Calculated properties

AgCuSb (P4/nmm)
functional: r2SCAN+SOC
cell volume per atom: 18.8 Å³/atom

Sr3Al2O6 (I4/mmm)
functional: DFT (r2SCAN)
cell volume per atom: 12.9 Å³/atom

VSnS2Se2 (Pm)
functional: r2SCAN+D3(BJ)
cell volume per atom: 22.0 Å³/atom

Rb2Cu2HfTe4 (C222)
functional: DFT (r2SCAN)
cell volume per atom: 32.0 Å³/atom

Hf2TiSnTe2S6 (Pm)
functional: rev-vdW-DF2
cell volume per atom: 24.3 Å³/atom

NdScO4 (Cm)
functional: DFT (r2SCAN)
cell volume per atom: 12.4 Å³/atom

Li2BaSiSTe3 (Cm)
functional: DFT (r2SCAN)
cell volume per atom: 29.6 Å³/atom

PdGaF6 (P-1)
functional: DFT (r2SCAN)
cell volume per atom: 12.1 Å³/atom

Li2BaO2 (P-3m1)
functional: DFT (PBEsol)
cell volume per atom: 13.5 Å³/atom

CdSnHg2Se4 (Pmn2_1)
functional: DFT (r2SCAN)
cell volume per atom: 31.2 Å³/atom

Ti4FeZn (P4/mmm)
functional: DFT (PBEsol)
cell volume per atom: 14.7 Å³/atom

CaMgSbI (R-3m)
functional: MACE-MPA-0+D3(BJ) (machine-learned potential)
cell volume per atom: 32.9 Å³/atom

hcp Ba (P6_3/mmc)
functional: MS-PBEl
cell volume per atom: 68.4 Å³/atom
expt.: Ba (Im-3m): volume 63.44 Å³/atom (300 K, diffraction)

La2Pd4InAl (P-3m1)
functional: DFT (PBEsol)
cell volume per atom: 20.7 Å³/atom

Sr6N2BiSb (Fm-3m)
functional: DFT (PBEsol)
cell volume per atom: 27.5 Å³/atom

Sr2CuO3 (Immm)
functional: DFT (r2SCAN)
cell volume per atom: 14.6 Å³/atom
expt.: volume 14.54 Å³/atom (diffraction)